Simulation summary

formula & symmetry & system & method & remark & result & observed \\
\hline
hexagonal WO3 (11-20) & P6/mmm, hexagonal & 12.4-Å-thick slab & MACE-MPA-0 (machine-learned potential) & - & specific surface energy 1.3 J/m2 & - \\
2H-WSSe & P63mc & sheet, 2 layers & PBE & - & calculated Eg (direct) 1.093 eV & WSSe (alloy, P63/mmc): optical gap = 1.77 eV (1 layer, micro-photoluminescence peak) \\
omega-phase Ti (10-10) & - & 14.5-Å-thick slab & MEAM (force field) & - & specific surface energy 2.8 J/m2 & Ti (phase not stated): mean surface energy = 1.7 J/m² (high temperature, printed temperature unit doubtful) \\
TaNbMoCo9 & R3m, rhombohedral & - & SevenNet-l3i5 (machine-learned potential) & - & bulk modulus B 229 GPa & - \\
AlGaNP & P3m1, trigonal & - & PBEsol & - & bulk modulus B 110 GPa & - \\
Pb3Si2C3 & - & atomically thin sheet & PBEsol & - & N(E) within ~0.4 eV of EF 0.211 states/eV per atom & - \\
As4S2OSe3 & - & sheet & LDA & doubtful & ionization potential (IP) 5.4 eV & - \\
Pb3ZrTi2O9 & Pmm2, orthorhombic & neutral O monovacancy (VO) (site 4 of 6), relative to the pure elements, supercell of 30 atoms & SevenNet-l3i5 (machine-learned potential) & - & defect formation energy 5.1 eV & - \\